Rb2BaPtO4 in I-4m2 (on the lattice of K2BaPtO4) was studied in HSE06 (remark: doubtful), where its calculated band gap E_g equals 0.47 eV. SrPbF6 in R-3m, no. 166 (constrained to the SrGeF6 lattice) was studied in PBEsol (remark: without LO-TO splitting), where its maximum zone-center phonon frequency (no LO-TO splitting) equals 643 cm⁻¹. Within vdW-DF3-opt1, Sc2GeTe in R-3m is found to have a DOS near E_F (about ±0.2 eV) of 0.183 states/eV per atom and a mean magnitude of the group velocity on the Fermi surface of 5.826 10⁵ m/s. Within mTASK, InBiTe2 in R3m, no. 160 (remark: doubtful) is found to have an electron effective mass m* of 0.26 m0. Mo2CoB2 in Immm, no. 71 (+0.5% biaxial strain parallel to (001)) was studied in PBEsol, where its lowest zone-center optical phonon frequency (negative if imaginary) equals 220.4 cm⁻¹. In2Al2NAs3 in P3m1, no. 156 (constrained to the In2Al2NP3 lattice) was studied in PBEsol (remark: without LO-TO splitting), where its maximum zone-center phonon frequency (no LO-TO splitting) equals 544 cm⁻¹. BaCu3In in I4mm was studied in PET-MAD-S 1.6 (machine-learned potential), where its enthalpy of formation equals -0.05 eV/atom. Within PBEsol, ordered MgS0.25Se0.75 in Pm-3m, no. 221 (-1.5% strain applied along the [001] axis) (remark: without LO-TO splitting) is found to have a maximum zone-center phonon frequency (no LO-TO splitting) of 268 cm⁻¹. Within PET-OMat-S (machine-learned potential), MgAl2O4 spinel in Fd-3m (-1.5% uniaxial strain along [111]) is found to have a V/N of 9.7 A^3/atom. When unstrained MgAl2O4 (Fd-3m) is measured, the volume is 9.45 Å³/atom (diffraction). Within AM05, BaSrCa4P4 in C2/m is found to have a highest phonon frequency at q = 0 for the cell used in the calculation of 263.9 cm⁻¹. Within PBEsol, KAgCaSeS in P-1, no. 2 is found to have an enthalpy of formation of -1.13 eV/atom. PtAg3 in Pm-3m, no. 221 (+1% strain applied along the [001] axis) was studied in MACE-MPA-0 (machine-learned potential), where its lowest zone-center optical phonon frequency (negative if imaginary) equals 96.56 cm⁻¹. Within r²SCAN, CsK2H6N3 in Cm, no. 8 is found to have a highest phonon frequency at q = 0 for the cell used in the calculation of 3456 cm⁻¹. ScIn3GaN5 in R3m (-1.5% biaxial strain in the (0001) plane) was studied in PBEsol, where its lowest zone-center optical phonon frequency (negative if imaginary) equals 47.80 cm⁻¹. fluorite-type PbO2 was studied in SevenNet-l3i5 (machine-learned potential), where its energy relative to the Pnnm phase equals 95.04 meV/atom. Ac2NSeI in C2/m, no. 12 was studied in r²SCAN, where its directionally averaged hole effective mass (harmonic mean) equals 1.698 m0. Within HSE06, Y3PdMg2 in P4/mmm, no. 123 is found to have a V/N of 25.5 A^3/atom. VSiW in I4mm, no. 107 was studied in r2SCAN+rVV10, where its V/N equals 13.7 A^3/atom. InAlPSb in P2221, no. 17 was studied in r²SCAN, where its electron effective mass m* equals 0.13 m0. KSrP in R-3m, no. 166 was studied in r²SCAN, where its electron effective mass m* equals 0.25 m0. Within TASK, Mg2C3 in C2/m, no. 12 (+1.5% biaxial strain parallel to (100)) is found to have a calculated direct gap E_g,dir of 2.875 eV. Within DD-r2SCANH, Al8AsN7 in F-43m, no. 216 is found to have a calculated band gap E_g of 1.61 eV. Within r²SCAN, Al5P2As2Sb in Imm2 is found to have a polycrystalline shear wave velocity of 3.623 km/s and a Θ_D (elastic) of 421.1 K. LiCuGa2S4 in I-4, no. 82 was studied in rMS-RPBEl, where its calculated band gap E_g equals 1.93 eV.